LDA run on Ag2CuSn (Pm) (remark: doubtful: it includes the strain energy of another functional's geometry) finished: formation energy from the elements = 0.02 eV/atom
PBE run on B1 cesium chloride finished: atomic volume = 44.1 Å^3/atom; vs measured: volume 43.24 Å³/atom (diffraction)